DFT results

* CdMgV4O8 in F-43m: LDA average volume per atom 10.2 A^3/atom
* InGa5As3Bi3 in P3m1: LDA mass density 6.690 g/cm3, mean nearest-neighbor separation 2.550 Å, lattice parameter along the a axis 4.234 Å, lattice constant c 21.02 Å, average of the 4 shortest interatomic distances from the Bi site 2.665 Å
* BaPbOS in R3m, uniaxial [0001] strain of -2%: LAK calculated band gap 2.46 eV
* Cd8S5Se3 in P3m1: TPSS (remark: doubtful: it includes the strain energy of another functional's geometry) formation enthalpy -0.59 eV atom⁻¹
* sudburyite (PdSb) in P63/mmc, at 4 GPa: PBE near-Fermi-level density of states (DOS, window half-width ≈ 0.2 eV) 0.461 states/eV per atom, mean carrier speed at the Fermi energy 7.697 10⁵ m/s
* GaAlSb2 in P3m1: r2SCAN average volume per atom 29.2 A^3/atom
* Hg2AsI in R3m: SevenNet-0 (machine-learned potential) (remark: without LO-TO splitting) maximum zone-center phonon frequency (no LO-TO splitting) 159 cm-1
* Cd4SSeTe2 in P3m1, 30% unlike-species pairs, P3m1 ordering: PBE average volume per atom 32.0 A^3/atom
* TaRuC2 in P-6: revPBE calculated band gap 0.00 eV
* R-Nb2O5, (001) in-plane biaxial strain of +2%: HSE06@PBE (remark: doubtful: the result may owe much to the strain of another method's geometry) calculated band gap 4.17 eV [expt.: unstrained Nb2O5 (orthorhombic, Pbam): band gap 3.5 eV]
* MoPtTe4 in P-3m1: PBEsol (remark: doubtful) near-Fermi-level density of states (DOS, window half-width ≈ 0.2 eV) 0.508 states/eV per atom
* Y3GaN4 in P3m1, at 4 GPa: PBE lowest optical-branch frequency at the BZ center (negative for an imaginary mode) 96.27 cm-1
* ZrTiO4 in Pnc2: rigid-ion Morse (force field) average volume per atom 11.6 A^3/atom
* ilmenite-type ZnSnO3 in R-3, +1.5% biaxial strain in the (0001) plane: r2SCAN calculated band gap 1.93 eV [expt.: unstrained ZnSnO3 (R-3): band gap 3.7 eV (powder, optical absorption)]
* LuAl2GaO6 in R3: PBEsol mass density 6.602 g/cm3, mean nearest-neighbor separation 1.927 Å, lattice parameter along the a axis 5.071 Å, lattice constant c 13.37 Å
* SnS2, sheet: PBEsol mean 2D Young's modulus 70.18 N/m